{"compound": "La₃W₂N₆", "space_group": "I4/mmm, #139", "method": "r2SCAN", "lattice constant a [Å]": 3.998, "c [Å]": 20.06, "calculated density [g/cm3]": 8.997, "mean NN distance [Å]": 2.128, "shortest interatomic distance d_min [Å]": 1.948}
{"compound": "Pt₂Si", "space_group": "P31m, #157", "system": "point defect Al_{Pt} (11-fold site), substitution level 1/18", "method": "PBEsol", "lattice constant a [Å]": 6.565, "c [Å]": 3.484, "ΔV_atom/V_atom [%]": 0.384}
{"compound": "RaTe", "system": "(110)-cut slab, roughly 13 angstroms thick", "method": "PBEsol", "lattice constant a [Å]": 5.051, "lattice parameter b [Å]": 7.144, "mean NN distance [Å]": 3.488, "vertical height h between the lowest and highest atoms [Å]": 10.03}
{"compound": "Mn3Ni", "space_group": "Fmmm", "system": "Co substituting for Ni, 1 in 8", "method": "PBEsol", "remark": "doubtful", "lattice constant a [Å]": 4.943, "lattice parameter b [Å]": 4.944, "c [Å]": 13.84, "mean dopant-site bond length (CN = 12) [Å]": 2.454, "ΔV_atom/V_atom [%]": -0.299}
{"compound": "TiRh3", "space_group": "Pm-3m", "system": "Nb substituting for Ti, 1 in 8", "method": "r2SCAN", "lattice constant a [Å]": 3.826, "mean dopant-site bond length (CN = 12) [Å]": 2.716, "ΔV_atom/V_atom [%]": 0.451}
{"compound": "Ti₂N₂O", "space_group": "Cmc2₁, #36", "method": "r2SCAN", "lattice constant a [Å]": 10.04, "lattice parameter b [Å]": 6.013, "c [Å]": 5.418, "calculated density [g/cm3]": 2.837, "mean NN distance [Å]": 1.847, "mean nearest-neighbour (NN) distance of oxygen for a coordination number of 2 [Å]": 1.813}
{"compound": "Y₃Sc₄InN₈", "space_group": "P4̄m2, #115", "system": "point defect Se_{N} (site 2 of 4), substitution level 1/16", "method": "r2SCAN", "lattice constant a [Å]": 4.764, "c [Å]": 9.429, "mean dopant-site bond length (CN = 6) [Å]": 2.546, "ΔV_atom/V_atom [%]": 4.277}
{"compound": "Zr5TaZn4", "space_group": "P4/mmm", "method": "r2SCAN", "lattice constant a [Å]": 3.325, "c [Å]": 17.08}
{"compound": "ZrS", "space_group": "P4/nmm, #129", "system": "point defect Li_{Zr}, doped with 6.25% lithium", "method": "r2SCAN", "lattice constant a [Å]": 3.612, "c [Å]": 5.510, "mean dopant-site bond length (CN = 6) [Å]": 2.590, "ΔV_atom/V_atom [%]": -0.154}
{"compound": "Cu₃SbS₄", "space_group": "Fmm2, #42", "method": "r2SCAN", "lattice constant a [Å]": 7.591, "lattice parameter b [Å]": 7.596, "c [Å]": 10.74, "calculated density [g/cm3]": 4.725, "mean NN distance [Å]": 2.307, "mean nearest-neighbour (NN) distance of sulfur for a coordination number of 4 [Å]": 2.327, "measured": "Cu3SbS4 (famatinite, I-42m): density 4.635 g/cm³ (300 K)"}
{"compound": "CsAgPSe₃", "space_group": "P2₁/c, #14", "system": "point defect Sb_{P}, substitution level 1/4", "method": "r2SCAN", "lattice constant a [Å]": 6.894, "lattice parameter b [Å]": 12.82, "c [Å]": 10.47, "mean dopant-site bond length (CN = 4) [Å]": 2.507, "ΔV_atom/V_atom [%]": 3.103}
{"compound": "RbEuS₂", "space_group": "R3̄m, #166", "method": "PBEsol", "lattice constant a [Å]": 4.129, "c [Å]": 22.55, "measured": "a = 4.126, c = 22.89 Å"}
{"compound": "Zr2Ge3SiN8", "space_group": "R3m", "method": "r2SCAN", "lattice constant a [Å]": 5.941, "c [Å]": 15.75}
{"compound": "chalcopyrite CuInS2", "space_group": "I-42d", "system": "B substituting for Cu, 1 in 8", "method": "r2SCAN", "lattice constant a [Å]": 5.588, "c [Å]": 10.76, "mean dopant-site bond length (CN = 4) [Å]": 1.946, "ΔV_atom/V_atom [%]": -1.038}
{"compound": "LiFeO₃", "space_group": "P1, #1", "system": "point defect Co_{Fe} (site 2 of 2), substitution level 1/6", "method": "r2SCAN", "remark": "not the ground state", "lattice constant a [Å]": 4.770, "lattice parameter b [Å]": 4.789, "c [Å]": 5.098, "mean dopant-site bond length (CN = 6) [Å]": 1.833, "ΔV_atom/V_atom [%]": -0.095}
{"compound": "Zr₂Ti₅N₇", "space_group": "I4/mmm, #139", "system": "point defect W_{Ti} (site 3 of 3), doped with 10% tungsten", "method": "r2SCAN", "lattice constant a [Å]": 3.093, "c [Å]": 30.34, "mean dopant-site bond length (CN = 6) [Å]": 2.169, "ΔV_atom/V_atom [%]": 0.299}
{"compound": "Au₂CuPbTe₄", "space_group": "Fmm2, #42", "method": "r2SCAN", "remark": "doubtful: the k-mesh, or the interpolation on it, may be too coarse", "lattice constant a [Å]": 8.900, "lattice parameter b [Å]": 8.924}
{"compound": "YScN2", "space_group": "C2/m", "system": "C substituting for N (next to 5 Sc and 1 Y), 1 in 16", "method": "r2SCAN", "lattice constant a [Å]": 10.54, "lattice parameter b [Å]": 4.742, "c [Å]": 9.413, "mean dopant-site bond length (CN = 6) [Å]": 2.353, "ΔV_atom/V_atom [%]": 0.725}
{"compound": "hexagonal-diamond Ge", "space_group": "P6₃/mmc, #194", "system": "point defect Cl_{Ge}, substitution level 1/36", "method": "r2SCAN", "lattice constant a [Å]": 3.987, "c [Å]": 6.728, "mean dopant-site bond length (CN = 4) [Å]": 2.776, "ΔV_atom/V_atom [%]": 1.536}
{"compound": "Ag₃SI", "space_group": "R3, #146", "system": "point defect Br_{I}, substitution level 1/9", "method": "r2SCAN", "lattice constant a [Å]": 6.902, "c [Å]": 8.543, "mean dopant-site bond length (CN = 6) [Å]": 3.060, "ΔV_atom/V_atom [%]": -0.551}
{"compound": "SiO₂", "space_group": "P1, #1", "system": "point defect Nb_{Si} (site 2 of 4), doped with 5% niobium", "method": "PBEsol", "lattice constant a [Å]": 4.967, "lattice parameter b [Å]": 7.130, "c [Å]": 7.089, "mean dopant-site bond length (CN = 4) [Å]": 1.907, "ΔV_atom/V_atom [%]": 2.403}
{"compound": "Sr₂Cu₄Ga₃Sn", "space_group": "P4̄m2, #115", "system": "point defect Pd_{Cu} (site 3 of 3), doped with 25% palladium", "method": "r2SCAN", "lattice constant a [Å]": 4.378, "c [Å]": 10.36, "mean dopant-site bond length (CN = 5) [Å]": 2.657, "ΔV_atom/V_atom [%]": 1.602}
{"compound": "Y₂ScZn", "space_group": "P4mm, #99", "system": "point defect Zr_{Y} (next to 1 Sc, 8 Y and 4 Zn), substitution level 1/16", "method": "r2SCAN", "lattice constant a [Å]": 3.452, "c [Å]": 8.604, "mean dopant-site bond length (CN = 13) [Å]": 3.346, "ΔV_atom/V_atom [%]": -1.351}
{"compound": "Ge6SSeTe4", "space_group": "P1", "system": "As substituting for Se, 1 in 4", "method": "PBEsol", "lattice constant a [Å]": 4.040, "lattice parameter b [Å]": 7.033, "c [Å]": 11.02, "mean dopant-site bond length (CN = 6) [Å]": 2.725, "ΔV_atom/V_atom [%]": -0.950}